{"formula": "CuSCN", "sg": "P6₃mc, no. 186", "xc": "hybrid DFT (HSE06)", "calculated least direct gap [eV]": 3.64, "experimental value": "CuSCN (rhombohedral beta-CuSCN, R3m): smallest direct gap 3.84 eV (film, UV-vis absorption)"}
{"formula": "aluminum tungsten oxide Al₆WO₁₂", "sg": "R3̄, no. 148", "xc": "hybrid DFT (HSE06)", "calculated least direct gap [eV]": 4.56, "density [g/cm³]": 5.31, "energy above competing phases [meV/atom]": 46}
{"formula": "zircon-type CrGdO₄", "xc": "r2SCAN+U", "calculated least direct gap [eV]": 0.61}
{"formula": "scandium gallium oxide ScGa₃O₆", "sg": "Ia3̄, no. 206", "xc": "DFT (r2SCAN)", "calculated least direct gap [eV]": 3.51}
{"formula": "MgSi₂O₅", "sg": "Pmmn, no. 59", "xc": "hybrid DFT (HSE06)", "calculated least direct gap [eV]": 6.64, "density [g/cm³]": 3.71, "energy above competing phases [meV/atom]": 284}
{"formula": "manganese technetium fluoride MnTcF₆", "sg": "P2/c, no. 13", "xc": "r2SCAN+U", "calculated least direct gap [eV]": 2.09}
{"formula": "AlVO4-type AlPO₄", "xc": "hybrid DFT (HSE06)", "calculated least direct gap [eV]": 7.86}
{"formula": "potassium silver arsenide K₃Ag₃As₂", "sg": "R3̄m, no. 166", "xc": "hybrid DFT (HSE06)", "calculated least direct gap [eV]": 1.64}